Computed values

Formula	Symmetry	System	measured	Theory	Remark	Result
rhombohedral lanthanum ferrite	R3̄c	-2% [0001] uniaxial strain	unstrained LaFeO3 (orthorhombic perovskite, Pnma): ordered moment 3.9 μB (for Fe)	r²SCAN+rVV10	-	spin polarisation of the electronic states near the Fermi level -18.78 %; max. atomic spin moment ms 3.923 Bohr magnetons; strain-induced change in total energy 3.729 meV atom⁻¹; uniaxial stress (+ tensile, − compressive) -4.552 GPa
Ta2NbVS8	Pmm2	-	-	r²SCAN+D3(BJ)	doubtful	spin polarisation of the electronic states near the Fermi level 8.72 %
MnPdNi4	F-43m	-	-	WC	doubtful	spin polarisation of the electronic states near the Fermi level -25.48 %
In₂CoSc₃	P4/mmm	-1.2% equibiaxial strain in (110)	-	BEEF-vdW	-	spin polarisation of the electronic states near the Fermi level -3.80 %; max. atomic spin moment ms 1.077 Bohr magnetons; strain-induced change in total energy 2.832 meV atom⁻¹; mean in-plane normal stress in the tension-positive convention -1.854 GPa
Ni₄Ru₂PtIrSi₄	I4mm	-	-	HSE	-	spin polarisation of the electronic states near the Fermi level -44.23 %; max. atomic spin moment ms 1.105 Bohr magnetons
Fe₂MnRu₆Nb₃	Immm	-	-	LDA	-	spin polarisation of the electronic states near the Fermi level -5.59 %; max. atomic spin moment ms 3.294 Bohr magnetons
iron metagermanate	Pmma	in the CuGeO₃ lattice	-	r²SCAN+rVV10	-	spin polarisation of the electronic states near the Fermi level -88.98 %; max. atomic spin moment ms 3.509 Bohr magnetons
Ag₃Ni₅	Cmmm	in the Pd₅Ag₃ lattice	-	GGA-PBEsol	-	spin polarisation of the electronic states near the Fermi level -76.67 %; max. atomic spin moment ms 0.659 Bohr magnetons
CrAu₂O₂	P3̄m1	in the Ag₂CrO₂ lattice	-	r²SCAN+rVV10	-	spin polarisation of the electronic states near the Fermi level 85.09 %; max. atomic spin moment ms 2.415 Bohr magnetons
MnCoZn4	P4/mmm	-3% uniaxial strain along [100], other dimensions held	-	r²SCAN	doubtful	spin polarisation of the electronic states near the Fermi level -47.71 %; strain-induced change in total energy 5.896 meV atom⁻¹; uniaxial stress (+ tensile, − compressive) -4.032 GPa
Al₂TiInSb₄	I4̄	-	-	vdW-DF2	-	spin polarisation of the electronic states near the Fermi level 93.44 %; max. atomic spin moment ms 0.796 Bohr magnetons
Al₂Mn₃Fe	P4/mmm	-	-	r²SCAN	doubtful: two programs disagree under PBEsol	spin polarisation of the electronic states near the Fermi level -31.75 %